Simulation summary

BaSr3Hf2O7S (space group Cmmm); r²SCAN; net magnetic moment μ 0.00 μ_B/atom
BiCuP$_{2}$Se$_{6}$ (space group C2/c); HSE06+D3; mean atomic volume 23.4 Å3/atom [lab value: BiCuP2Se6 (P-31c): volume 24.57 Å³/atom (293 K, diffraction)]
Re$_{5}$B$_{6}$ (space group P6$_{3}$/mmc); r²SCAN; ΔE$_{f}$ -0.39 eV per atom
RbSr$_{2}$GdSn$_{12}$O$_{16}$ (space group P3); r²SCAN; mean atomic volume 18.9 Å3/atom